At the GAM level, PbAs2S4 (R-3m) shows a directional harmonic mean hole mass ⟨1/m_h*⟩⁻¹ of 2.396 m_e. At the SCAN level, rhombohedral BiSrSbB2O7 (R3, No. 146) shows a directional harmonic mean hole mass ⟨1/m_h*⟩⁻¹ of 1.544 m_e. At the PBEsol level, monoclinic Ga4As3F3 (Cm, No. 8) (remark: doubtful: the cells may differ in a second way, such as a distortion that only some of them made, so their differences needn't come from the stated change) shows a directional harmonic mean hole mass ⟨1/m_h*⟩⁻¹ of 0.134 m_e. In the lab, WS2 (single layer, P63/mmc) shows a hole mass of 0.4 m_e (monolayer, film, 110 K, ARPES). According to GFN1-xTB (tight binding), 2H-WS2 (P63/mmc) (+2.4% shear strain between [11-20] and [1-100]) has a directional harmonic mean hole mass ⟨1/m_h*⟩⁻¹ of 0.640 m_e, a strain energy per atom of 2.536 meV per atom and a shear component of the stress tensor of 1.982 GPa. At the r2SCAN level, InAl2As2Sb (Cm) (on the lattice of InAl2P2Sb) shows a directional harmonic mean hole mass ⟨1/m_h*⟩⁻¹ of 0.217 m_e, an arithmetic mean of the Voigt and Reuss shear moduli of 35.32 GPa, an aggregate Young's modulus Y (VRH) of 92.97 GPa, a VRH Poisson's ratio of 0.316 and a longitudinal sound speed in the polycrystalline material of 5.172 km/s. At the GLLB-SC level, K2NiF4-type dicalcium silicate (at 4 GPa) shows a directional harmonic mean hole mass ⟨1/m_h*⟩⁻¹ of 1.283 m_e. At the PBEsol level, wurtzite BeO (P63mc) (-1.2% uniaxial strain along [1-100]) shows a directional harmonic mean hole mass ⟨1/m_h*⟩⁻¹ of 1.153 m_e, a strain energy per atom of 1.305 meV per atom and a longitudinal stress in uniaxial tension (+) or compression (−) of -4.747 GPa. According to r2SCAN, tetragonal HgZnCuBS4 (I-4, No. 82) has a directional harmonic mean hole mass ⟨1/m_h*⟩⁻¹ of 0.780 m_e.